We ran HSE06 on Cs2Au3Tl [Pmma] and found that its calculated band gap is 0.00 eV. We ran GW (G0W0 from r²SCAN) on ZnSO4 [F-43m] and found that its calculated band gap is 8.74 eV. We ran HSE06 on Ce3NpZr2N6 [C2/m] and found that its calculated band gap is 0.00 eV. When Sn4OS3 [Pmn21] is calculated with HSE06, the calculated band gap is 1.06 eV. When Cu(NO3)2 [P-1] is calculated with HSE06, the calculated band gap is 3.35 eV. We ran r2SCAN on Zr3S4 [P-1] and found that its calculated band gap is 0.00 eV. When K2TcO4 [C2/m] is calculated with HSE06, the calculated band gap is 1.96 eV. When MgTiN2 [Pnma] is calculated with HSE06, the calculated band gap is 1.65 eV. When CsCeGeSe4 [P21] is calculated with HSE06, the calculated band gap is 2.52 eV. When AuRh2Se4 [Fd-3m] is calculated with HSE06, the calculated band gap is 0.00 eV. When La3IrAu [P-1] is calculated with r2SCAN, the calculated band gap is 0.00 eV. When Mg(ClO3)2·6H2O [P21/c] is calculated with HSE06, the calculated band gap is 7.48 eV. When InS [R3m] is calculated with HSE06, the calculated band gap is 1.16 eV. Measurements on InS (Pnnm) find a band gap of 1.9 eV (single crystal, 300 K, optical measurements). When K2TiGeS5 [Cmc21] is calculated with HSE06, the calculated band gap is 2.00 eV. We ran HSE06 on Y3SnTe2 [C2/c] and found that its calculated band gap is 0.00 eV. When Ba3MnSb2O9 [C2/c] is calculated with HSE06, the calculated band gap is 3.06 eV. When Ba3MgNb2O9 [P-3m1] is calculated with GW (G0W0 from r²SCAN), the calculated band gap is 4.70 eV. We ran HSE06 on Rb3PtH5 [P4/mbm] and found that its calculated band gap is 3.68 eV. When SrCaMgSi2O7 [P21] is calculated with r2SCAN, the calculated band gap is 5.25 eV. When Ca2PdH6 [I4/mmm] is calculated with HSE06, the calculated band gap is 0.00 eV. We ran r2SCAN on Pd5AlSe [P4/mmm] and found that its calculated band gap is 0.00 eV. When Na2Ba3PaS6 [C2/m] is calculated with HSE06, the calculated band gap is 1.90 eV. We ran HSE06 on PbGaNbO5 [C2/c] and found that its calculated band gap is 3.42 eV. We ran HSE06 on GaSBr [Pca21] and found that its calculated band gap is 3.87 eV.